First-principles data

According to DFT-HSE06, an atomically thin sheet of HfSnS2Se2 (Pm) (thickness 1 layer) has a theoretical energy gap of 0.20 eV.

According to HSEsol, ZrSnHf2Si4O16 (Immm) has a theoretical energy gap of 3.75 eV.

At the DFT-PBEsol level, the (11-20) surface of SnSi3C4 (P3m1) (8.0 Å film) shows a theoretical energy gap of 0.29 eV.

At the DFT-HSE06 level, an atomically thin sheet of lead selenide PbSe shows a theoretical energy gap of 2.56 eV.

According to HSE03, an atomically thin sheet of scandium chloride ScCl3 has a theoretical energy gap of 5.21 eV.

At the WC level, L12 Fe3Ge(1 1 1) (film thickness 10.5 Å) shows a theoretical energy gap of 0.00 eV.

At the DFT-r2SCAN level, a (0 0 1) slab of lanthanum boride LaB12 (Fm-3m) (film thickness 11.4 Å) shows a theoretical energy gap of 0.00 eV.

At the DFT-PBEsol level, intermetallic AgCu2Sn(0 0 1) (Cmcm) (film thickness 6.6 Å) shows a theoretical energy gap of 0.00 eV.

At the optB88-vdW level, the (100) surface of Si5C2Ge3 (I-4m2) (7.2 Å film) shows a theoretical energy gap of 0.00 eV.

According to r2SCAN+D3(BJ), Au4Br3Cl (Imm2) has a theoretical energy gap of 2.04 eV.

At the PBEsol+D3(BJ) level, Zn2PBr (P3m1) (remark: doubtful: so small a gap may close between the k-points) shows a theoretical energy gap of 0.03 eV.

At the DFT-PBE level, ordered CoAl0.75Ga0.25 (Im-3m) shows a theoretical energy gap of 0.00 eV.

At the DFT-HSE06 level, the (11-20) surface of KYS2 (R-3m) (8.1 Å film) shows a theoretical energy gap of 3.50 eV. Experiment gives KYS2 (R-3m) a band gap of 4.01 eV (doped, band edge in photoluminescence excitation).

According to PBE0@PBE, a sheet of GaS (P63mc) (1 layer) has a theoretical energy gap of 4.02 eV. Measurements on GaS (hexagonal layered, P63/mmc) find an optical gap of 3.02 eV (few layers, film, 2 layers, UV-visible absorption spectroscopy).

According to DFT-PBE, ordered Zr0.5Ti0.5N(0 1 0) (Pmmn) (film thickness 6.7 Å) has a theoretical energy gap of 0.00 eV.

According to DFT-HSE06, marcasite-type OsSb2(1 0 0) (film thickness 14.9 Å) has a theoretical energy gap of 0.00 eV. In the lab, bulk OsSb2 (Pnnm) shows a band gap of 0.2 eV.